With Stillinger-Weber (force field), we obtain for rhombohedral Zn₂SSe (R3m) a volume per atom of 21.4 Å^3/atom.
With GFN1-xTB (tight binding), we obtain for SiSn (Fm-3m) (+1.5% biaxial strain in the (001) plane) a wavenumber of the lowest-lying optical phonon at the Brillouin zone centre (negative if imaginary) of 283.0 cm^-1.
With Stillinger-Weber (force field), we obtain for wurtzite zinc sulphide ((10-10) in-plane biaxial strain of +2%, no out-of-plane cell relaxation) a total energy per atom referenced to zero strain of 7.586 meV per atom and an average in-plane normal stress (+ tensile, − compressive) of 2.950 GPa.
With PET-OMAD-S (machine-learned potential), we obtain for MgSnN2 (P3m1) a C44 of 49.82 GPa.
With MACE-MPA-0 (machine-learned potential), we obtain for cubic Ga₄ZnMgO₈ (F-43m) a G_VRH of 72.30 GPa, an isotropic Young's modulus in the Voigt–Reuss–Hill (VRH) scheme of 189.0 GPa, a C11 of 222.2 GPa, a C12 of 134.2 GPa, a C44 of 100.8 GPa and a VRH Poisson's ratio of 0.307.
With PET-OMat-S (machine-learned potential), we obtain for tetragonal In₂PSb (P-4m2) a G_VRH of 23.89 GPa, an isotropic Young's modulus in the Voigt–Reuss–Hill (VRH) scheme of 61.02 GPa, a C11 of 84.32 GPa, a C12 of 17.76 GPa, a C13 of 34.90 GPa and a C33 of 66.67 GPa.
Calculations on monoclinic Zn₂YLaCs₂Te₆ (C2/m) (+2% axial strain along [001] at fixed cross-section) with PBE yield an average nearest-neighbor distance of 2.984 Å, a d_min(Zn–first shell) of 2.672 Å and a longest center-to-vertex distance in the Zn coordination polyhedron of 2.789 Å.
Calculations on hexagonal indium monotelluride (InTe) (P-6m2) with PBE0 yield a calculated band gap E_g of 1.46 eV. Measurements on InTe (tetragonal TlSe-type, I4/mcm) find a band gap of 0.4 eV (77 K, scanning tunnelling spectroscopy).